DFT results

At the HSE06@PBE level, In2GaSe3 in C2/m (-3% biaxial strain in the (001) plane) shows a calculated minimum direct band gap of 2.082 eV.

At the DFT (PBE) level, Hf1 O3 Sn1 in Pm-3m, no. 221 shows a V/N of 14.3 Å³/atom.

At the AM05 level, ordered Sc0.5In0.5N in R-3m, no. 166 (+0.75% biaxial strain in the (0001) plane) shows a V/N of 12.1 Å³/atom.

According to DFT (PBEsol), Pt3Al in Pm-3m has a volumetric mass density of 17.50 g/cm^3, a mean NN distance of 2.738 Å, an a of 3.873 Å and an avg. NN distance at the Al site (12 neighbors) of 2.738 Å. Experimentally, it has a = 3.876 Å (Cu3Au type). Experimentally, Pt3Al (phase not stated) has a density of 17.453 g/cm³ (X-ray).

At the LAK level, orthorhombic barium indate (remark: doubtful) shows a directionally averaged hole effective mass (harmonic mean) of 0.748 m_0.

According to DFT (PBE), As1 Ga3 P1 Sb1 in P3m1, no. 156 (remark: doubtful) has a G_VRH of 32.60 GPa, a Hill Young's modulus E_H of 82.10 GPa, a C11 of 100.5 GPa, a C12 of 40.45 GPa, a C13 of 26.69 GPa and a C33 of 122.7 GPa.

At the DFT (LDA) level, Cr1 Nb1 Si1 in P-62m, no. 189 shows an electronic density of states near the Fermi level (within about 0.2 eV) of 0.515 states/eV per atom.

According to MACE-MPA-0 (machine-learned potential), FeMn7C2 in P4/mmm has a V/N of 10.7 Å³/atom.

According to DFT (LDA), TaN (tantalum nitride) in P63/mmc, no. 194 has a volumetric mass density of 15.57 g/cm^3, a mean NN distance of 2.206 Å, an a of 2.872 Å, a lattice parameter c of 5.821 Å and a minimum Ta–neighbor distance d_min of 2.206 Å. When TaN (P63/mmc) is measured, a = 3.048, c = 4.918 Å (diffraction). When TaN (phase not stated) is measured, the density is 13.8 g/cm³ (given as specific gravity).

According to DFT (PBE), Al1 Ni1 Ru2 in Fm-3m, no. 225 (at 8 GPa) has an electronic density of states near the Fermi level (within about 0.2 eV) of 1.084 states/eV per atom and a ⟨v_F⟩ of 2.832 10⁵ m/s.

At the DFT (PBEsol) level, Ge3 Pb1 in P-6m2, no. 187 (remark: doubtful: differences from other cells or methods may come from unequal k-meshes, smearings or other settings; without LO-TO splitting) shows an ω_max(Γ) of 263 cm^-1.

At the PET-OMAD-S (machine-learned potential) level, Ta (tantalum) in Im-3m, no. 229 (+1.5% biaxial strain in the (001) plane) shows a V/N of 17.8 Å³/atom. Experiment gives unstrained Ta (Im-3m) a volume of 18.01 Å³/atom (diffraction).

At the PBE+D3(BJ) level, 2H-tungsten diselenide (-2.4% biaxial strain in the (0001) plane) shows an a of 3.200 Å, a lattice parameter c of 12.91 Å, a volumetric mass density of 9.913 g/cm^3, a mean NN distance of 2.521 Å, a min. W–1NN distance of 2.521 Å and a distance from W to its farthest first-shell neighbor of 2.521 Å. As measured, unstrained WSe2 (P63/mmc) has a = 3.277, c = 12.947 Å (X-ray diffraction) and a density of 9.2 g/cm³.

At the DFT (PBEsol) level, ordered Hf0.5Ti0.5Se2 in Cmmm, no. 65 shows an enthalpy of formation of -1.07 eV/atom.

At the PET-MAD-S 1.6+D3(BJ) (machine-learned potential) level, ordered ZnCl1.5Br0.5 in P3m1, no. 156 (remark: without LO-TO splitting) shows an ω_max(Γ) of 272 cm^-1.

At the EAM (force field) level, Co1 Fe2 Pd1 in P4/mmm, no. 123 (-3% biaxial strain in the (001) plane) shows an elastic strain energy of 3.557 meV/atom and an avg. in-plane stress (+ = tension) of -1.743 GPa.

At the DFT (PBEsol) level, Cd2SnSiO6 in R3 (-3.6% biaxial strain in the (10-10) plane, other dimensions held) (remark: doubtful) shows a directionally averaged hole effective mass (harmonic mean) of 2.259 m_0 and an elastic strain energy of 37.29 meV/atom.

According to DFT (PBEsol), Sn2GePb in Pmm2 has a V/N of 33.2 Å³/atom.

According to DFT (LDA), Co1 Ge1 in Pm-3m, no. 221 (spins ferromagnetic) has a largest on-site spin moment of 0.792 Bohr magnetons.

At the AM05 level, P1 S2 Sb1 Ta2 in Cm, no. 8 (+1.5% shear strain between [010] and [100]) shows an electronic density of states near the Fermi level (within about 0.2 eV) of 0.368 states/eV per atom, an elastic strain energy of 0.800 meV/atom and a σ_shear of 0.929 GPa.

According to DFT (PBE), Ca2 Fe1 La1 O6 in R-3, no. 148 (on the lattice of Sr2LaFeO6) has a largest on-site spin moment of 2.380 Bohr magnetons.

At the DFT (r2SCAN) level, Li2 Pb1 Si1 in P63/mmc, no. 194 shows a V/N of 22.3 Å³/atom.

According to PBE+SOC, In1 K2 Tl1 in F-43m, no. 216 (-2.4% uniaxial strain along [110]) has an electronic density of states near the Fermi level (within about 0.2 eV) of 0.205 states/eV per atom and a ⟨v_F⟩ of 4.753 10⁵ m/s.

According to PBE+U, Ag2 C2 Mn1 O6 in P21/c, no. 14 has an enthalpy of formation of -1.46 eV/atom.